Simulation summary

crystal, symmetry, system, theory, result, experiment
FeCoCa2O5, "Pmc2_1, no. 26", -, r2SCAN meta-GGA, cell volume per atom 12 Å³ per atom, "FeCoCa2O5 (Pbcm): volume 12.24 Å³/atom (293 K, diffraction)"
K2MoO4 (dipotassium molybdate), "Fd-3m, no. 227", -, r2SCAN meta-GGA, E_compound − E_competing phases 40 meV/atom, -
Cr2PtCs2S4, "Cmme, no. 67", -, DFT (PBE), magnetization M 0.0 μB per atom, -
RbMnCl4, R-3, -, DFT (PBE), calculated density 2.62 g/cm^3; E_compound − E_competing phases 13 meV/atom; atomisation energy per atom 3.11 eV atom⁻¹, -
natisite-type lithium vanadyl silicate, -, -, r2SCAN meta-GGA, cell volume per atom 10 Å³ per atom, "volume 9.98 Å³/atom (293 K, diffraction)"
CuAlS2 (copper aluminum disulfide), "F-43m, no. 216", -, r2SCAN meta-GGA, ΔHf -0.8 eV atom⁻¹, -
PCl5, P-43m, compare: elements, DFT (PBE), DFT-PBE atomic volume 31.42 Å³ per atom; ΔEf (PBE) -0.641 eV atom⁻¹, "PCl5 (P4/n): formation enthalpy -443.5 kJ/mol, or -0.7661 eV/atom (298 K)"
BeV2P, "Pmn2_1, no. 31", -, r2SCAN meta-GGA, ΔHf -0.7 eV atom⁻¹, -
Ti4H7, "P-43m, no. 215", -, r2SCAN meta-GGA, ΔHf -0.5 eV atom⁻¹, -
BeCr3O6, P21, -, r²SCAN+U, cell volume per atom 9 Å³ per atom, -
K2NiO3, C2/c, -, r²SCAN+U, calculated VBM–CBM gap 1.0 eV, -
CaThO3, R3c, -, HSE06 hybrid DFT, calculated VBM–CBM gap 5.5 eV, -
cubic sodium selenoantimonate, -, -, HSE06 hybrid DFT, B (HSE06) 20 GPa; modulus of rigidity from HSE06 4 GPa; Young's modulus E from the HSE06 hybrid functional 13 GPa, -
UNi, Fd-3m, -, r2SCAN meta-GGA, largest local moment 1.60 Bohr magnetons; saturation magnetic polarisation Js 0.74 T; absolute DOS spin polarization at EF 87 %; magnetic energy difference ΔE = E_other − EFM (lowest-energy other order) 55 meV per magnetic atom, -
Bi2EuO4Cl, "P4/mmm, no. 123", -, r2SCAN meta-GGA, calculated Eg^dir 0.78 eV, -
NiMnF4, Cmmm, -, r²SCAN+U, calculated Eg^dir 3.25 eV, -
Ga3Cr5, "I4/mcm, no. 140", -, DFT (PBEsol), cell volume per atom 13 Å³ per atom, -
Ti2BaSe4, "P-1, no. 2", -, r2SCAN meta-GGA, ΔHf -1.6 eV atom⁻¹, -
Zn2MgSe3, "I-4m2, no. 119", -, r2SCAN meta-GGA, magnetization M 0.0 μB per atom, -
RuSiS, "P2_1/c, no. 14", -, r2SCAN meta-GGA, cell volume per atom 15 Å³ per atom, -
MnFeO2(OH)2, P21, -, r2SCAN meta-GGA, largest local moment 3.73 Bohr magnetons; saturation magnetic polarisation Js 0.00 T; magnetic energy difference ΔE = E_other − EFM (lowest-energy other order) -186 meV per magnetic atom, -
NiAg5Cl12, "P-1, no. 2", -, r²SCAN+U, calculated density 3.88 g/cm^3; E_compound − E_competing phases 22 meV/atom, -
Rh3Se8, "R-3, no. 148", -, r2SCAN meta-GGA, cell volume per atom 20 Å³ per atom, volume 19.29 Å³/atom (diffraction)
CuPt2Li, "P6_3/mmc, no. 194", -, r2SCAN meta-GGA, shear modulus 68 GPa; modulus of elasticity in tension 178 GPa, -